First-principles data

Experiment gives ScBiO3 (C2) a volume of 13.73 Å³/atom (diffraction). With PET-OMAD-S (machine-learned potential), we obtain for ScBiO3 (space group Pnma) a cell volume per atom of 12.9 Å3/atom.
With r2SCAN meta-GGA, we obtain for Gd incorporated on the In sublattice in rock-salt indium monoselenide (space group Fm$\bar{3}$m, cubic) (1 in 16) a near-Fermi-level density of states (DOS, window half-width ≈ 0.4 eV) of 0.398 states/eV per atom, a spin polarization ratio near the Fermi energy of 0.58 %, a cell spin magnetic moment of 7.143 μ_B and a largest single-site spin moment (m$_{max}$) of 6.777 μ_B.
Calculations on a neutral missing Ti atom in tetragonal N$_4$Nb$_2$TaTi (space group P4mm, tetragonal) (32-atom cell) with r2SCAN+SOC yield a near-Fermi-level density of states (DOS, window half-width ≈ 0.4 eV) of 0.370 states/eV per atom.
Calculations on tetragonal MnMoTa$_2$ (space group P4/mmm, tetragonal) with rev-vdW-DF2 yield a near-Fermi-level density of states (DOS, window half-width ≈ 0.2 eV) of 0.694 states/eV per atom and a ⟨v$_F$⟩ of 4.489 10⁵ m/s.